Relaxed structures from a DFT study of Co on Al's site in Y3Al5O12 (Ia-3d)

They can include metastable forms and reference structures, such as a clean host or a free molecule. Learned potentials proposed many of the starting structures, and made any amorphous part.

A periodic cell (Al19CoO48Y12, charge +3, atomic moments summing to 0.9 μB), relaxed in r2SCAN with forces of up to 0.20 eV/Å left:
80
Lattice="6.0052 6.0052 -6.0052 6.0052 6.0052 6.0052 6.0052 -6.0052 -6.0052" pbc="T T T"
O 11.65 0.632 -10.206
Al 10.512 0 -9.009
Al 9.015 2.989 -8.983
O 13.268 2.401 -8.627
O 9.375 1.199 -8.38
Al 12.019 3.008 -7.496
O 8.411 3.387 -7.206
O 7.749 -0.387 -6.603
O 6.602 -4.199 -6.394
O 11.427 1.761 -6.397
O 12.573 4.241 -6.324
Al 5.997 -5.982 -5.991
Al 9.004 -1.511 -5.999
Y 9.009 1.489 -6.03
Al 9.021 4.52 -5.991
Y 15.017 4.515 -5.983
Al 6.012 -0.046 -5.895
O 6.567 1.764 -5.688
O 10.216 -0.374 -5.413
O 7.813 5.669 -5.368
O 13.755 6.391 -5.409
O 8.448 -2.687 -4.769
O 14.416 2.618 -4.806
O 9.634 3.372 -4.785
Y 6.002 -3.028 -4.493
Y 12.052 2.889 -4.516
Al 6.014 2.997 -4.516
O 6.38 -0.649 -4.188
O 12.383 0.581 -4.232
O 11.567 5.45 -4.187
O 8.631 1.187 -3.65
O 15.38 4.806 -3.632
O 9.457 7.194 -3.572
O 4.801 2.408 -3.38
O 7.265 3.604 -3.387
O 13.203 8.365 -3.34
Al 9.007 2.893 -3.052
Al 9.007 -2.893 -2.956
Y 4.497 0 -3.004
Al 7.506 0 -3.004
Y 10.508 0 -3.002
Al 15.021 3.017 -3.029
Y 7.45 6.004 -3.003
Co 10.507 6.005 -3.003
Y 13.576 6.005 -3.004
O 10.795 2.381 -2.658
O 13.203 3.646 -2.667
O 4.801 -2.408 -2.627
O 8.63 -1.187 -2.357
O 2.628 1.23 -2.419
O 9.458 4.816 -2.435
O 6.38 0.649 -1.819
O 5.644 5.373 -1.806
O 11.568 6.561 -1.82
Y 6.004 3.029 -1.517
Al 11.995 3.018 -1.523
Y 12.051 9.122 -1.489
O 8.447 2.687 -1.238
O 3.587 3.391 -1.243
O 9.633 8.637 -1.223
O 4.221 -0.347 -0.619
O 10.216 0.374 -0.594
O 7.813 6.341 -0.639
O 11.379 4.226 -0.378
Al 6.013 0.046 -0.112
Y 2.961 1.506 -0.118
Al 9.004 1.51 -0.008
Al 5.997 5.982 -0.016
Al 9.021 7.49 -0.015
Y 8.966 4.498 0.117
O 5.374 1.78 0.374
O 6.601 4.199 0.387
O 11.428 10.25 0.391
O 10.226 6.352 0.617
O 9.592 2.614 1.241
Al 5.99 2.987 1.521
O 8.633 4.775 2.418
O 4.79 3.625 2.656
Al 7.508 6.005 3.002
O 6.378 5.424 4.23

A periodic cell (Al19CoO48Y12, charge +3, atomic moments summing to 2.8 μB), relaxed in r2SCAN with forces of up to 0.26 eV/Å left:
80
Lattice="6.0052 6.0052 -6.0052 6.0052 6.0052 6.0052 6.0052 -6.0052 -6.0052" pbc="T T T"
O 11.643 0.628 -10.211
Al 10.51 0 -9.009
Al 9.014 2.992 -8.985
O 13.257 2.413 -8.629
O 9.378 1.203 -8.382
Al 12.009 3.01 -7.498
O 8.409 3.383 -7.206
O 7.759 -0.383 -6.596
O 6.605 -4.203 -6.389
O 11.427 1.763 -6.393
O 12.572 4.245 -6.326
Al 5.999 -5.982 -5.995
Al 9.011 -1.509 -5.999
Y 9.022 1.492 -6.033
Al 9.02 4.513 -5.99
Y 15.029 4.512 -5.98
Al 6.019 -0.054 -5.895
O 6.565 1.759 -5.686
O 10.22 -0.374 -5.406
O 7.815 5.666 -5.369
O 13.765 6.388 -5.416
O 8.45 -2.683 -4.765
O 14.414 2.622 -4.806
O 9.64 3.377 -4.78
Y 5.991 -3.029 -4.5
Y 12.054 2.878 -4.51
Al 6.004 2.995 -4.514
O 6.381 -0.651 -4.186
O 12.386 0.587 -4.229
O 11.611 5.444 -4.174
O 8.633 1.183 -3.653
O 15.383 4.803 -3.631
O 9.406 7.178 -3.561
O 4.795 2.403 -3.378
O 7.253 3.591 -3.385
O 13.204 8.372 -3.343
Al 8.996 2.892 -3.057
Y 4.489 0 -3.004
Al 7.507 0 -3.004
Y 10.52 0 -3.003
Al 15.02 3.014 -3.027
Y 7.43 6.005 -3.003
Co 10.508 6.004 -3.004
Y 13.592 6.005 -3.004
Al 8.996 -2.892 -2.95
O 10.789 2.397 -2.651
O 13.205 3.639 -2.665
O 4.795 -2.403 -2.629
O 8.632 -1.183 -2.354
O 2.628 1.226 -2.415
O 9.405 4.832 -2.442
O 6.381 0.65 -1.821
O 5.638 5.378 -1.801
O 11.61 6.566 -1.835
Y 5.992 3.03 -1.51
Al 11.999 3.018 -1.513
Y 12.053 9.134 -1.495
O 8.449 2.683 -1.242
O 3.589 3.39 -1.24
O 9.639 8.633 -1.228
O 4.226 -0.354 -0.606
O 10.221 0.374 -0.601
O 7.814 6.346 -0.637
O 11.378 4.231 -0.379
Al 6.02 0.053 -0.112
Y 2.96 1.507 -0.125
Al 9.011 1.51 -0.008
Al 5.999 5.983 -0.012
Al 9.02 7.498 -0.016
Y 8.966 4.498 0.123
O 5.373 1.774 0.377
O 6.605 4.203 0.381
O 11.427 10.248 0.387
O 10.231 6.359 0.604
O 9.594 2.615 1.239
Al 5.994 2.987 1.511
O 8.633 4.779 2.414
O 4.784 3.608 2.649
Al 7.508 6.006 3.002
O 6.381 5.418 4.228

A periodic cell (Al19CoO48Y12, charge -2, atomic moments summing to 2 μB), relaxed in r2SCAN with forces of up to 0.11 eV/Å left:
80
Lattice="6.0052 6.0052 -6.0052 6.0052 6.0052 6.0052 6.0052 -6.0052 -6.0052" pbc="T T T"
O 11.627 0.731 -10.101
Al 10.517 0.024 -8.975
O 13.247 2.422 -8.666
O 9.362 1.225 -8.385
Al 12.037 3.019 -7.541
O 8.467 3.386 -7.229
O 7.808 -0.388 -6.624
O 6.742 -4.065 -6.425
O 11.429 1.798 -6.422
O 12.621 4.231 -6.395
Al 9.03 -1.505 -6.014
Al 6.031 0.013 -6.022
Y 9.026 1.498 -6.013
Al 9.078 4.506 -6.01
Y 15.118 4.555 -6.032
O 6.694 1.764 -5.648
O 10.243 -0.36 -5.43
O 13.782 6.392 -5.355
O 7.953 5.617 -5.304
O 8.434 -2.628 -4.803
O 14.438 2.659 -4.803
O 9.667 3.349 -4.81
Y 6.01 -3.068 -4.555
Al 6.025 2.912 -4.484
Y 12.04 3.015 -4.53
O 12.404 0.681 -4.269
O 6.398 -0.578 -4.229
O 11.629 5.416 -4.239
O 8.67 1.232 -3.614
O 15.404 4.809 -3.581
O 9.389 7.237 -3.613
O 7.234 3.579 -3.389
O 13.248 8.426 -3.378
O 4.822 2.348 -3.323
Y 7.497 6.003 -3.098
Al 3.018 -2.987 -3.017
Y 4.545 0.002 -3.007
Al 7.55 0.006 -3.019
Al 3.025 3.018 -3.022
Al 9.029 3.013 -3.016
Al 10.512 6.026 -3.016
Y 13.518 6.026 -3.02
Y 10.569 0.002 -2.936
O 4.808 -2.394 -2.661
O 13.242 3.656 -2.684
O 10.819 2.455 -2.648
O 2.654 1.223 -2.453
O 8.656 -1.227 -2.447
O 9.387 4.802 -2.423
O 6.434 0.609 -1.789
O 5.658 5.378 -1.783
O 11.657 6.609 -1.804
Y 6.014 3.034 -1.494
Al 12.04 3.066 -1.53
Y 12.02 9.103 -1.48
O 9.6 8.65 -1.255
O 8.358 2.712 -1.22
O 3.618 3.375 -1.232
O 10.009 0.474 -0.791
O 4.26 -0.354 -0.66
O 7.817 6.393 -0.606
O 11.388 4.253 -0.383
Al 6.024 0.013 -0.01
Y 2.943 1.483 -0.029
Al 8.924 1.553 -0.015
Y 9.042 4.543 -0.03
Al 6.025 6.026 -0.018
Al 9.029 7.545 -0.023
O 5.434 1.807 0.354
O 6.621 4.247 0.394
O 11.258 10.004 0.441
O 10.258 6.428 0.581
O 9.592 2.648 1.193
Al 6.017 3.016 1.508
O 8.722 4.814 2.318
O 4.786 3.589 2.614
Al 7.564 6.019 2.883
Al 3.016 3.009 2.979
O 6.485 5.245 3.97
Co 5.904 5.899 5.867

A periodic cell (Al39CoO96Y24), relaxed in r2SCAN:
160
Lattice="0 0 -12.0104 0 12.0104 0 12.0104 0 0" pbc="T T T"
Al 9.008 1.507 -12.004
O 5.401 1.786 -11.641
O 6.611 4.217 -11.641
O 0.605 7.794 -11.64
O 11.386 10.21 -11.64
O 7.795 0.37 -11.407
O 4.218 5.636 -11.405
O 10.223 6.373 -11.406
O 1.8 11.64 -11.386
O 9.614 2.637 -10.793
O 2.398 3.371 -10.795
O 8.403 8.636 -10.795
O 3.606 9.376 -10.797
Al 6.005 3.002 -10.509
Y 12.009 2.995 -10.512
Al 0.008 9.008 -10.503
Y 6.007 9.008 -10.51
O 11.64 0.624 -10.21
O 0.369 5.4 -10.223
O 6.374 6.61 -10.223
O 5.637 11.405 -10.222
O 3.37 1.214 -9.613
O 8.64 4.791 -9.612
O 2.634 7.22 -9.612
O 9.373 10.791 -9.614
O 7.221 2.397 -9.378
O 4.79 3.607 -9.376
O 10.797 8.404 -9.377
O 1.218 9.613 -9.373
Al 4.503 -0.001 -9.009
Al 3.002 3.002 -9.008
Al 9.008 3.003 -9.007
Al 1.501 6.004 -9.008
Y 4.504 6.005 -9.007
Al 7.507 6.005 -9.008
Y 10.511 6.002 -9.008
Al 3.005 9.007 -9.007
Al 9.007 9.005 -9.008
Y 1.499 12.008 -9.015
Y 7.505 12.009 -9.008
Al 10.503 12.003 -9.008
O 1.215 2.397 -8.64
O 10.795 3.607 -8.638
O 4.791 8.402 -8.64
O 7.22 9.611 -8.639
O 9.376 1.213 -8.404
O 2.634 4.79 -8.402
O 8.641 7.219 -8.402
O 3.372 10.795 -8.403
O 5.637 0.603 -7.794
O 6.374 5.4 -7.793
O 0.369 6.61 -7.793
O 11.64 11.405 -7.795
Al 0 3.002 -7.508
Y 6.006 3.002 -7.507
Y 0.002 9.007 -7.505
Al 6.005 9.007 -7.507
O 3.608 2.633 -7.22
O 8.403 3.37 -7.22
O 2.399 8.638 -7.219
O 9.613 9.377 -7.22
O 1.787 0.369 -6.61
O 10.224 5.636 -6.61
O 4.218 6.373 -6.61
O 7.793 11.64 -6.611
O 11.406 1.787 -6.374
O 0.605 4.217 -6.375
O 6.61 7.792 -6.374
O 5.401 10.222 -6.374
Al 0.001 -0.001 -6.005
Al 6.005 -0.001 -6.006
Al 3.003 1.5 -6.007
Y 9.008 1.5 -6.004
Y 3.004 4.503 -6.006
Al 9.008 4.504 -6.007
Al 0.001 6.005 -6.005
Al 6.006 6.005 -6.005
Al 3.003 7.505 -6.005
Y 9.008 7.506 -6.005
Y 3.002 10.51 -6.008
Al 9.008 10.509 -6.004
O 6.611 1.787 -5.637
O 5.401 4.217 -5.637
O 11.406 7.793 -5.636
O 0.605 10.222 -5.636
O 4.218 0.368 -5.4
O 7.794 5.636 -5.401
O 1.788 6.373 -5.401
O 10.224 11.642 -5.401
O 2.398 2.632 -4.79
O 9.613 3.372 -4.792
O 3.608 8.639 -4.791
O 8.403 9.376 -4.79
Y 0.001 3.003 -4.506
Al 6.006 3.002 -4.505
Al 0 9.008 -4.503
Y 6.006 9.007 -4.504
O 0.372 0.605 -4.215
O 11.642 5.4 -4.217
O 5.637 6.609 -4.217
O 6.374 11.406 -4.218
O 8.638 1.215 -3.608
O 3.371 4.79 -3.608
O 9.377 7.22 -3.608
O 2.635 10.796 -3.607
O 4.791 2.398 -3.372
O 7.22 3.607 -3.371
O 1.216 8.402 -3.372
O 10.796 9.613 -3.371
Al 1.508 0.006 -3.002
Y 4.506 0.001 -3.003
Al 7.508 0 -3.003
Y 10.511 0.002 -2.997
Al 3.004 3.003 -3.003
Al 9.007 3.003 -3.004
Y 1.501 6.006 -3.003
Al 4.504 6.004 -3.003
Y 7.507 6.005 -3.004
Al 10.51 6.006 -3.002
Al 3.003 9.006 -3.004
Al 9.009 9.008 -3.002
O 10.793 2.398 -2.639
O 1.214 3.606 -2.635
O 7.221 8.402 -2.634
O 4.791 9.613 -2.633
O 2.638 1.217 -2.397
O 9.378 4.79 -2.398
O 3.372 7.218 -2.399
O 8.64 10.796 -2.398
O 6.374 0.604 -1.788
O 5.637 5.4 -1.788
O 11.643 6.61 -1.787
O 0.369 11.385 -1.801
Y 6.003 3.002 -1.5
Al 12.004 3.002 -1.508
Y 0.002 9.014 -1.499
Al 6.007 9.007 -1.502
O 8.404 2.634 -1.214
O 3.608 3.372 -1.216
O 9.613 8.638 -1.215
O 2.398 9.372 -1.217
O 10.21 0.369 -0.626
O 1.789 5.636 -0.604
O 7.793 6.373 -0.605
O 4.216 11.64 -0.604
O 0.626 1.8 -0.371
O 11.406 4.215 -0.371
O 5.401 7.792 -0.369
O 6.61 10.223 -0.369
Co 0 0.001 -0.001
Al 6.005 -0.001 0
Y 2.996 1.499 -0.001
Al 3.003 4.502 0.001
Y 9.008 4.505 0.001
Al 0.001 6.005 0
Al 6.005 6.005 0
Y 3.004 7.504 -0.001
Al 9.008 7.506 0
Al 3.003 10.503 -0.007
Y 9.014 10.511 0.001

A periodic cell (Al39CoO96Y24, charge +2, atomic moments summing to 1.9 μB), relaxed in r2SCAN:
160
Lattice="0 0 -12.0104 0 12.0104 0 12.0104 0 0" pbc="T T T"
Y 3.066 1.529 -12.003
Al 9.006 1.522 -11.98
Al 2.998 4.516 -12.008
Y 8.995 4.51 -12.009
O 5.403 1.787 -11.64
O 6.619 4.215 -11.644
O 0.589 7.809 -11.644
O 11.439 10.261 -11.649
O 7.81 0.366 -11.423
O 4.217 5.637 -11.401
O 10.228 6.361 -11.412
O 1.749 11.648 -11.439
O 9.651 2.629 -10.783
O 2.377 3.367 -10.807
O 8.4 8.632 -10.807
O 3.593 9.392 -10.801
Al 6.013 3.006 -10.507
Y 0.008 3.065 -10.481
Al 0.031 9.005 -10.488
Y 6.004 8.998 -10.504
O 11.65 0.571 -10.262
O 0.37 5.403 -10.223
O 6.376 6.609 -10.224
O 5.65 11.411 -10.228
O 3.368 1.203 -9.635
O 8.644 4.784 -9.615
O 2.628 7.231 -9.618
O 9.381 10.783 -9.65
O 7.232 2.393 -9.384
O 4.786 3.598 -9.382
O 10.801 8.418 -9.393
O 1.228 9.649 -9.381
Al 4.516 0.003 -9.014
Al 3.005 3.004 -9.006
Al 9.011 3.006 -9
Al 1.505 6.013 -9.004
Y 4.507 6.006 -9.003
Al 7.508 6 -9.01
Y 10.505 6.007 -8.998
Al 3.011 9.01 -9.004
Al 9.005 8.999 -9.01
Y 7.5 12.008 -8.996
Al 10.489 11.979 -9.006
Y 1.53 0.007 -8.946
O 1.204 2.376 -8.644
O 10.807 3.611 -8.633
O 4.791 8.411 -8.643
O 7.227 9.614 -8.643
O 9.393 1.209 -8.418
O 2.629 4.785 -8.413
O 8.644 7.219 -8.411
O 3.378 10.807 -8.4
O 5.638 0.609 -7.794
O 6.376 5.395 -7.794
O 0.367 6.618 -7.795
O 11.645 11.421 -7.81
Al 0.003 2.997 -7.495
Y 6.007 3.007 -7.504
Y 0.002 8.995 -7.5
Al 6.011 9.009 -7.507
O 3.598 2.627 -7.226
O 8.412 3.367 -7.22
O 2.396 8.643 -7.226
O 9.618 9.383 -7.231
O 1.787 0.369 -6.608
O 10.225 5.635 -6.609
O 4.217 6.376 -6.615
O 7.795 11.643 -6.619
O 11.412 1.782 -6.362
O 0.61 4.216 -6.374
O 6.616 7.793 -6.376
O 5.402 10.224 -6.376
Al 0 0 -6.005
Al 6.005 0 -6.005
Al 3.006 1.504 -5.998
Y 8.999 1.506 -6.007
Y 3.007 4.506 -6.005
Al 9.01 4.503 -6
Al 0 6.005 -6.005
Al 6.006 6.005 -6.005
Al 3.001 7.507 -6.011
Y 9.004 7.504 -6.005
Y 3.013 10.504 -6.004
Al 9.005 10.506 -6.013
O 6.609 1.786 -5.635
O 5.396 4.216 -5.635
O 11.401 7.794 -5.637
O 0.599 10.228 -5.649
O 4.216 0.366 -5.392
O 7.794 5.634 -5.396
O 1.786 6.375 -5.402
O 10.224 11.64 -5.403
O 2.393 2.627 -4.779
O 9.616 3.367 -4.784
O 3.599 8.643 -4.791
O 8.413 9.382 -4.785
Al 6 3.001 -4.503
Y 12.009 3.015 -4.511
Y 6.005 9.003 -4.506
Al 12.008 9.013 -4.516
O 0.366 0.588 -4.201
O 11.645 5.392 -4.215
O 5.635 6.615 -4.217
O 6.373 11.401 -4.216
O 8.633 1.203 -3.611
O 3.367 4.791 -3.6
O 9.382 7.225 -3.598
O 2.618 10.801 -3.592
O 4.784 2.395 -3.367
O 7.22 3.599 -3.367
O 1.204 8.399 -3.378
O 10.807 9.634 -3.367
Y 10.481 12.003 -3.065
Al 1.522 0.031 -3.005
Y 4.511 0.002 -3.015
Al 3.006 3.011 -3
Al 9 2.999 -3.006
Y 1.506 6.003 -3.012
Al 4.504 6.01 -3.001
Y 7.504 6.003 -3.007
Al 10.507 5.997 -3.007
Al 3 9.004 -3.011
Al 9.006 9.006 -3.005
Al 7.495 12.007 -2.997
O 10.783 2.361 -2.63
O 1.21 3.592 -2.618
O 7.226 8.412 -2.628
O 4.779 9.617 -2.627
O 2.63 1.227 -2.361
O 9.383 4.779 -2.393
O 3.367 7.226 -2.396
O 8.644 10.807 -2.376
O 6.361 0.599 -1.783
O 5.635 5.401 -1.786
O 11.641 6.607 -1.788
O 0.361 11.438 -1.749
Y 6.007 3.012 -1.506
Al 11.98 3.004 -1.522
Y 12.003 8.944 -1.53
Al 5.998 9.004 -1.504
O 8.418 2.617 -1.209
O 3.612 3.378 -1.204
O 9.635 8.643 -1.204
O 2.361 9.38 -1.227
O 10.262 0.361 -0.572
O 1.783 5.649 -0.599
O 7.794 6.373 -0.61
O 4.201 11.643 -0.588
O 0.572 1.748 -0.362
O 11.423 4.201 -0.367
O 5.392 7.794 -0.367
O 6.608 10.223 -0.37
Co 0.001 -0.001 0
Al 6.006 0 0
Al 0 6.005 0
Al 6.005 6.005 0
Y 3.016 7.5 -0.002
Al 9.013 7.494 -0.003
Al 3.005 10.487 -0.031
Y 8.945 10.48 -0.008

A periodic cell (Al39CoO96Y24, charge -2, atomic moments summing to 2 μB), relaxed in r2SCAN:
160
Lattice="0 0 -12.0104 0 12.0104 0 12.0104 0 0" pbc="T T T"
Co 0.013 0.014 -11.997
Y 2.938 1.469 -12.007
Y 9.015 4.517 -12.006
Al 9.002 7.527 -12.004
Al 3.078 10.487 -11.994
O 5.399 1.79 -11.641
O 6.593 4.225 -11.635
O 0.654 7.76 -11.633
O 11.244 10.027 -11.603
O 7.759 0.377 -11.357
O 4.218 5.633 -11.418
O 10.224 6.404 -11.393
O 1.994 11.596 -11.237
O 9.561 2.638 -10.802
O 2.449 3.385 -10.768
O 8.398 8.639 -10.774
O 3.655 9.32 -10.792
Y 0.003 2.939 -10.543
Al 5.992 3.005 -10.509
Al 11.993 8.938 -10.49
Y 6.016 9.004 -10.511
O 0.369 5.399 -10.221
O 6.369 6.61 -10.22
O 5.606 11.393 -10.225
O 11.595 0.774 -10.016
O 3.384 1.243 -9.562
O 8.629 4.798 -9.612
O 2.639 7.205 -9.603
O 9.371 10.803 -9.563
O 7.204 2.407 -9.372
O 4.801 3.631 -9.364
O 1.208 9.562 -9.373
O 10.791 8.359 -9.324
Y 1.468 0.003 -9.072
Al 3.01 3.01 -9.001
Al 8.998 3.001 -9.008
Al 1.501 5.992 -9.006
Y 4.5 6.006 -9.01
Al 7.501 6.009 -9.005
Y 10.511 5.995 -9.005
Al 3.002 8.999 -9.009
Al 9.009 9.008 -8.998
Al 4.482 12.004 -9.003
Y 7.491 12.007 -9.015
Al 10.486 0.016 -8.932
O 1.243 2.449 -8.626
O 10.774 3.612 -8.639
O 4.793 8.389 -8.625
O 7.212 9.612 -8.63
O 9.319 1.219 -8.355
O 2.646 4.802 -8.38
O 8.626 7.217 -8.389
O 3.37 10.774 -8.398
O 5.633 0.593 -7.793
O 6.371 5.407 -7.79
O 0.375 6.594 -7.786
O 11.631 11.355 -7.758
Y 6.005 3.001 -7.511
Al 12.003 3.007 -7.528
Y 0.004 9.016 -7.493
Al 6.001 9.006 -7.501
O 3.631 2.646 -7.209
O 8.389 3.385 -7.217
O 2.398 8.629 -7.213
O 9.602 9.372 -7.205
O 1.789 0.37 -6.611
O 10.22 5.641 -6.61
O 4.22 6.372 -6.604
O 7.785 11.634 -6.594
O 11.393 1.786 -6.404
O 0.593 4.218 -6.378
O 6.604 7.79 -6.372
O 5.4 10.22 -6.369
Al 0 0 -6.005
Al 6.005 0 -6.005
Al 3.005 1.502 -6.018
Y 9.004 1.5 -5.994
Y 3.001 4.5 -6.005
Al 9.005 4.509 -6.009
Al 0 6.005 -6.006
Al 6.005 6.005 -6.005
Al 3.005 7.502 -6.001
Y 9.01 7.511 -6.005
Y 3.005 10.511 -6.017
Al 9.005 10.509 -5.992
O 6.61 1.79 -5.641
O 5.406 4.221 -5.639
O 11.417 7.793 -5.633
O 0.617 10.224 -5.607
O 4.224 0.376 -5.417
O 7.79 5.639 -5.406
O 1.79 6.369 -5.401
O 10.22 11.642 -5.398
O 2.407 2.639 -4.806
O 9.612 3.381 -4.798
O 3.621 8.626 -4.793
O 8.38 9.365 -4.8
Al 6.008 3.005 -4.509
Y 12.007 2.995 -4.519
Al 0.006 9.003 -4.484
Y 6.005 9.01 -4.5
O 0.377 0.654 -4.25
O 11.634 5.417 -4.225
O 5.639 6.605 -4.22
O 6.377 11.418 -4.218
O 2.687 10.792 -3.652
O 8.64 1.236 -3.612
O 3.385 4.794 -3.622
O 9.364 7.21 -3.63
O 4.797 2.398 -3.381
O 7.217 3.621 -3.385
O 1.236 8.399 -3.371
O 10.769 9.563 -3.383
Al 1.52 11.993 -3.072
Y 4.517 0.004 -2.995
Al 7.527 0.006 -3.008
Al 3.001 3.002 -3.012
Al 9.008 3.012 -3.002
Y 1.499 6.016 -3.007
Al 4.509 6.002 -3.005
Y 7.51 6.005 -3.001
Al 10.509 6.019 -3.005
Al 3.012 9.009 -3.002
Al 9.001 9.001 -3.009
Y 10.541 0 -2.939
O 1.218 3.655 -2.69
O 10.802 2.449 -2.639
O 7.21 8.381 -2.646
O 4.806 9.603 -2.639
O 2.638 1.208 -2.448
O 9.371 4.806 -2.408
O 3.38 7.213 -2.399
O 8.627 10.769 -2.447
O 0.407 11.243 -1.983
O 6.404 0.617 -1.786
O 5.641 5.4 -1.791
O 11.642 6.612 -1.791
Y 5.994 3.005 -1.499
Al 0.016 3.079 -1.524
Al 6.019 9.005 -1.502
Y 0 9.07 -1.469
O 8.358 2.687 -1.219
O 3.612 3.371 -1.237
O 9.563 8.627 -1.241
O 2.449 9.372 -1.208
O 10.027 0.407 -0.766
O 4.253 11.632 -0.656
O 1.786 5.607 -0.617
O 7.792 6.377 -0.593
O 0.773 1.995 -0.414
O 11.354 4.253 -0.379
O 5.417 7.785 -0.377
O 6.612 10.22 -0.369
Al 6.005 0 0
Al 8.938 1.52 -0.017
Al 3.007 4.483 -0.007
Al -0.001 6.006 0
Al 6.005 6.005 0
Y 2.995 7.492 -0.004
Y 9.071 10.541 0

A periodic cell (Al39CoO96Y24, charge -1, atomic moments summing to 2.9 μB), relaxed in r2SCAN:
160
Lattice="0 0 -12.0104 0 12.0104 0 12.0104 0 0" pbc="T T T"
Y 2.978 1.492 -12
Y 9.015 4.51 -12.008
Al 9.003 7.515 -12.008
Al 3.047 10.5 -11.998
O 5.4 1.79 -11.64
O 6.602 4.221 -11.637
O 0.635 7.768 -11.64
O 11.291 10.084 -11.633
O 7.77 0.371 -11.377
O 4.218 5.637 -11.412
O 10.224 6.392 -11.398
O 1.918 11.631 -11.298
O 9.588 2.631 -10.803
O 2.432 3.387 -10.773
O 8.401 8.64 -10.786
O 3.636 9.345 -10.794
Y 0.012 2.981 -10.519
Al 5.998 3.006 -10.507
Y 6.01 9.006 -10.51
Al 11.997 8.96 -10.502
O 0.37 5.399 -10.22
O 6.374 6.611 -10.222
O 5.619 11.398 -10.224
O 11.632 0.71 -10.095
O 3.386 1.237 -9.58
O 8.635 4.792 -9.613
O 2.636 7.213 -9.607
O 9.378 10.802 -9.588
O 7.213 2.403 -9.375
O 4.8 3.623 -9.366
O 1.206 9.587 -9.38
O 10.794 8.374 -9.345
Y 1.494 0.013 -9.027
Al 10.5 0.012 -8.964
Al 3.012 3.012 -8.999
Al 9.005 2.999 -9.009
Al 1.503 5.998 -9.004
Y 4.505 6.009 -9.01
Al 7.505 6.005 -9.006
Y 10.509 6.001 -9.005
Al 3.001 9.004 -9.012
Al 9.011 9.008 -9.005
Al 4.495 12.008 -9.004
Y 7.499 12.007 -9.016
O 1.237 2.43 -8.625
O 10.786 3.608 -8.64
O 4.791 8.396 -8.632
O 7.219 9.612 -8.635
O 9.346 1.216 -8.375
O 2.644 4.799 -8.387
O 8.632 7.218 -8.396
O 3.369 10.786 -8.402
O 5.637 0.598 -7.793
O 6.373 5.402 -7.791
O 0.373 6.602 -7.789
O 11.64 11.379 -7.771
Y 6.008 3 -7.505
Al 12.008 3.007 -7.515
Y 0.003 9.015 -7.5
Al 6.005 9.006 -7.505
O 3.623 2.644 -7.211
O 8.396 3.378 -7.219
O 2.397 8.635 -7.219
O 9.608 9.375 -7.214
O 1.79 0.371 -6.61
O 10.222 5.636 -6.61
O 4.219 6.374 -6.608
O 7.789 11.637 -6.602
O 11.399 1.786 -6.391
O 0.599 4.218 -6.373
O 6.608 7.791 -6.374
O 5.399 10.222 -6.374
Al 0 0 -6.005
Al 6.005 0 -6.005
Al 3.007 1.503 -6.012
Y 9.005 1.5 -6.001
Y 3.001 4.504 -6.002
Al 9.006 4.506 -6.005
Al 0 6.005 -6.005
Al 6.005 6.005 -6.005
Al 3.005 7.504 -6.005
Y 9.01 7.506 -6.008
Y 3.005 10.51 -6.01
Al 9.004 10.507 -5.999
O 6.611 1.789 -5.636
O 5.402 4.219 -5.637
O 11.412 7.792 -5.637
O 0.612 10.224 -5.619
O 4.221 0.373 -5.409
O 7.791 5.636 -5.402
O 1.789 6.374 -5.401
O 10.22 11.639 -5.4
O 2.403 2.635 -4.797
O 9.613 3.375 -4.792
O 3.614 8.632 -4.792
O 8.387 9.367 -4.8
Al 6.006 3.005 -4.506
Y 12.008 2.995 -4.51
Al 0.003 9.004 -4.495
Y 6.002 9.01 -4.505
O 0.37 0.631 -4.24
O 11.637 5.408 -4.221
O 5.637 6.608 -4.22
O 6.373 11.412 -4.218
O 8.641 1.224 -3.608
O 3.379 4.792 -3.615
O 9.366 7.211 -3.624
O 2.665 10.794 -3.635
O 4.792 2.398 -3.376
O 7.219 3.614 -3.379
O 1.225 8.402 -3.371
O 10.774 9.58 -3.386
Y 4.511 0.003 -2.995
Al 7.515 0.003 -3.007
Al 3 3.002 -3.006
Al 9.009 3.006 -2.999
Y 1.501 6.01 -3.006
Al 4.506 6.005 -3.005
Y 7.505 6.002 -3.001
Al 10.507 6.013 -3.006
Al 3.006 9.011 -3.002
Al 8.998 8.998 -3.012
Al 1.51 11.998 -3.046
Y 10.516 11.997 -2.983
O 1.217 3.637 -2.666
O 10.804 2.423 -2.63
O 7.211 8.387 -2.644
O 4.797 9.607 -2.636
O 2.632 1.208 -2.423
O 9.375 4.797 -2.404
O 3.375 7.219 -2.398
O 8.624 10.774 -2.431
O 0.378 11.3 -1.916
O 6.391 0.612 -1.787
O 5.636 5.399 -1.789
O 11.64 6.611 -1.791
Al 0.014 3.05 -1.509
Y 6.001 3.005 -1.501
Al 6.012 9.004 -1.504
Y 11.998 9.029 -1.492
O 8.375 2.665 -1.216
O 3.609 3.371 -1.225
O 9.578 8.624 -1.238
O 2.423 9.379 -1.208
O 10.092 0.379 -0.713
O 1.787 5.618 -0.612
O 7.792 6.373 -0.599
O 4.24 11.64 -0.634
O 0.719 1.926 -0.378
O 11.375 4.242 -0.371
O 5.409 7.789 -0.373
O 6.61 10.22 -0.371
Co 0 -0.001 0
Al 6.005 0 0
Al 8.963 1.51 -0.013
Al 3.007 4.495 -0.003
Al 0 6.005 0
Al 6.005 6.005 0
Y 2.996 7.5 -0.003
Y 9.032 10.518 -0.011
